DFT results

Q: What does PBE give for AgCu₄As₃S₄ (No. 6) (2 GPa)?
A: The V/N is 19.5 A^3/atom.

Task: estimate the PBEsol result for Zn₂SnGeO₆ (No. 146) ((101̄0) plane strained biaxially by +1.5%).
Answer: V/N 10.6 A^3/atom

Q: What does r2SCAN give for Ti₄SiAl₃ (No. 65)?
A: The ρ_calc is 4.019 g/cm³, the mean nearest-neighbour (NN) spacing is 2.770 Å, the lattice parameter along the a axis is 5.579 Å, the cell length b is 11.14 Å, the c-axis lattice parameter is 3.994 Å and the average Si-site bond length (12 nearest neighbors) is 2.790 Å.

Q: What does PBE give for low quartz (SiO₂) (-3% equibiaxial strain in (0001), other strain components zero) (remark: without LO-TO splitting)?
A: The top zone-centre optical mode is 1129 1/cm.
When unstrained SiO2 (P3221) is measured, the highest zone-centre phonon is 1157 cm⁻¹ (1.5 K, infrared reflectivity fit).

Task: estimate the PBE+D4 result for GaAlAsSb (R3m) (+0.8% biaxial strain in the (0001) plane).
Answer: V/N 26.4 A^3/atom

Q: What does GFN1-xTB (tight binding) give for GeSi5N8 (Pm) (-1% uniaxial strain along [010])?
A: The E_strained − E_unstrained is 1.147 meV/atom and the uniaxial tensile stress (negative in compression) is -3.186 GPa.

Task: estimate the PBEsol result for YSb (Fm-3m) (on the lattice of ScSb).
Answer: mean nearest-neighbour (NN) spacing 2.904 Å and average Y-site bond length (6 nearest neighbors) 2.904 Å

Task: estimate the MACE-MPA-0 (machine-learned potential) result for Ta₃CN₂ (No. 44) ((001) plane strained biaxially by +3%).
Answer: V/N 11.9 A^3/atom

Task: estimate the PBE result for Pb₃Hg₂ZnTe₆ (No. 156).
Answer: formation energy per atom -0.23 eV atom⁻¹

Q: What does PBEsol give for Ag2In (R-3m)?
A: The formation energy per atom is 0.02 eV atom⁻¹.

Task: estimate the SevenNet-0 (machine-learned potential) result for Ge3Sn (P-4m2).
Answer: frequency of the lowest Γ-point optical mode (negative values denote imaginary frequencies) 39.60 1/cm

Task: estimate the EAM (force field) result for Ti₂AlCu (No. 99).
Answer: Hill shear modulus 24.12 GPa, Young's modulus (Voigt–Reuss–Hill average) 64.63 GPa, C11 126.5 GPa, C12 43.47 GPa, C13 66.70 GPa and C33 61.86 GPa

Q: What does PBE give for TiWO₅ (No. 38) ((100) plane strained biaxially by +0.75%)?
A: The V/N is 13.5 A^3/atom.

Q: What does PBE give for RbAl₃C₅ (No. 38)?
A: The density of electronic states g(E) within roughly 0.2 eV on either side of the Fermi level is 0.301 states/eV per atom.

Q: What does HSE06 give for BiSbS₃ (No. 12)?
A: The calculated lowest direct bandgap is 1.099 eV.

Q: What does PBE give for Ga₂Al₃P₃As₂ (No. 44)?
A: The lattice parameter along the a axis is 3.957 Å, the cell length b is 19.78 Å, the c-axis lattice parameter is 5.596 Å, the ρ_calc is 3.511 g/cm³ and the mean nearest-neighbour (NN) spacing is 2.403 Å.